TeP₂O₆F₂ in P-3, +1% biaxial strain in the (0001) plane | LDA | calculated smallest direct gap: 3.782 eV
KNa₂P in Pmmn | HSE06 | longest distance from P to its first shell of neighbours: 2.949 Å
Si₇Ge₉ in P3m1 | r²SCAN (remark: without LO-TO splitting) | top optical phonon: 485 cm-1
Fr4Na4Te3Se in I4mm, +2% uniaxial strain along [110] | HISS | calculated band gap: 2.70 eV
AgScGeS₄ in I-4 | r²SCAN | energy of formation: -0.92 eV/atom
Ruddlesden-Popper strontium orthotitanate | r²SCAN (remark: without LO-TO splitting) | top optical phonon: 565 cm-1; vs measured: highest zone-centre phonon = 578 cm⁻¹ (powder, Raman)
HfZr₃V₄Ge₄ in I4mm | PET-MAD-S 1.6 (machine-learned potential) | volume: 16.8 Å³/atom
TiTaWRu₃ in P3m1 | PET-MAD-S 1.6 (machine-learned potential) | energy of formation: -0.30 eV/atom
SnPtS₃Te in P3m1 | r²SCAN | calculated band gap: 0.19 eV
TeO2 in Fdd2, +2% uniaxial strain along [010], other dimensions held | HSE06 | calculated smallest direct gap: 5.142 eV | energy relative to the unstrained cell: 2.538 meV/atom | uniaxial stress, positive in tension: 2.812 GPa; vs measured: unstrained TeO2 (alpha-TeO2 (paratellurite), P41212): smallest direct gap = 3.79 eV (powder, diffuse reflectance spectroscopy)
RbKSe₆At₂ in R3 | GGA-PBEsol | volume: 44.3 Å³/atom
Rb₃YBr₆ in R-3 | r²SCAN | density: 3.320 g/cm³ | mean distance to the nearest neighbour: 2.990 Å | lattice constant a: 8.547 Å | lattice constant c: 19.56 Å | mean distance from the Y site to its 6 nearest neighbours: 2.802 Å
AuCuIn₄ in P4/mmm | GGA-PBEsol | volume: 21.8 Å³/atom
Fe₅Ga in Cmmm, -1.6% biaxial strain in the (001) plane | LDA | net moment: 1.81 μB/atom
vulcanite CuTe in Pmmn | rVV10 | volume: 23.7 Å³/atom; vs measured: volume = 22.45 Å³/atom (diffraction)
LuOsSi₃ in I4mm | MACE-MPA-0 (machine-learned potential) | elastic constant C44: 32.17 GPa | Poisson's ratio (Hill average): 0.390 | longitudinal speed of sound in a polycrystal: 4.400 km/s | transverse speed of sound in a polycrystal: 1.867 km/s | elastic Debye temperature: 244.6 K